{"formula": "wurtzite CdTe", "sg": "P63mc", "xc": "PET-OMat-S (machine-learned potential)", "mean atomic volume [Å3/atom]": 36.4, "experiment": "CdTe (F-43m): volume = 34.01 Å³/atom (diffraction)"}
{"formula": "ordered CdS0.5Se0.5", "sg": "P-4m2, #115", "xc": "SCAN", "mean atomic volume [Å3/atom]": 26.8}
{"formula": "bcc Rb", "xc": "AM05", "mean atomic volume [Å3/atom]": 91.2, "experiment": "volume = 88.56 Å³/atom (90 K, diffraction)"}
{"formula": "Y2C", "sg": "R-3m", "xc": "DFT (LDA)", "mean atomic volume [Å3/atom]": 21.6, "experiment": "volume = 22.71 Å³/atom (diffraction)"}